Calculated properties

Compound; Symmetry; System; Functional; Volume [Å^3/atom]; experiment
NaCuAl₂Se₄; I4̄; -; LC-ωPBE; 23.4; -
CaIn₂SnO₆; R3; -; SevenNet-l3i5 (machine-learned potential); 13.6; -
sodium aluminum molybdate; P3̄m1; -; HSE06; 14.2; NaAlMo2O8 (C2/c): volume = 14.07 Å³/atom (diffraction)
Si₂Ge₃C; Cm; -; HSE12s; 17.3; -
CdAgCu; I4mm; -; HSE06; 16.7; -
Sr₃Bi₂S₄Te₂; R3̄m; -; HSE06+D3(BJ); 27.8; -
BaMg₂O₃; Immm; under biaxial strain of -1.5% in the (010) plane; rigid-ion Morse (force field); 13.1; -
CdPb₂Se₃; P3̄m1; -; SevenNet-l3i5 (machine-learned potential); 27.7; -
α-Sn; Fd-3m; -1.2% biaxial strain in the (001) plane; r²SCAN+rVV10; 34.4; unstrained Sn (Fd-3m): volume = 34.19 Å³/atom (diffraction)
ordered Sn₀.₂₅Si₀.₁₂₅Ge₀.₆₂₅; Cm; -; GFN1-xTB (tight binding); 25.7; -
PtGeSi; P4/nmm; -; SevenNet-0 (machine-learned potential); 17.4; -
ordered Sc₀.₅In₀.₅N; P3m1; external pressure of 4 GPa; PET-OMat-S (machine-learned potential); 14.8; -
Ba₄Hg₂BiAsSb₂; Pm; -; PET-OMAD-S (machine-learned potential); 35.5; -
Ga₂AlN₂P; P3m1; -; r2SCAN; 13.7; -
Rb₂PtSe₂; Immm; under biaxial strain of +3.6% in the (100) plane; PET-OMat-S (machine-learned potential); 32.6; -
ZB gallium(III) arsenide; -; -; PET-OMat-S+D3(BJ) (machine-learned potential); 23.0; volume = 22.59 Å³/atom (diffraction)
CuZn₃Te₄; P4̄3m; -; LDA; 26.4; -
In₄Ni₄BiSb₃; P4̄3m; -; HSE06; 20.3; -
MoSnPt₂Se₈; P2/m; -; r²SCAN+rVV10; 22.6; -
NiCo₂Pt; P4/mmm; -; mBEEF; 12.0; -
BaVN₃; Cmcm; -; BEEF-vdW; 16.0; -
GeSi₁₀C; P3m1; under biaxial strain of +0.75% in the (112̄0) plane; r²SCAN+rVV10; 18.8; -
ordered NaCaAs₀.₂₅P₀.₇₅; P4̄3m; -; PET-OMAD-S (machine-learned potential); 25.7; -
Ag₂PbSnCl₆; R3; -; LDA; 25.0; -
Li₂TeBr₄I₂; I4/m; -; MACE-MPA-0 (machine-learned potential); 38.3; -
Sc₂Ni₃Rh₃B₄; Cmmm; -; HISS; 11.3; -
Ni₂Sn; P4/nmm; -; r2SCAN; 14.1; -
CsNaZnS₂; C2/c; -; HSE06; 26.7; -
ZrAg₅O₃; P31m; -; SevenNet-0 (machine-learned potential); 15.9; -
ordered Mg₀.₅Zn₀.₅KH₃; Fm3̄m; -; MS-PBEl; 12.5; -
Co10TiAl; Imm2; -; EAM (force field); 12.0; -
ordered Cs₃Au₂Br₀.₅Cl₀.₅; I4/mmm; -; BEEF-vdW; 44.1; -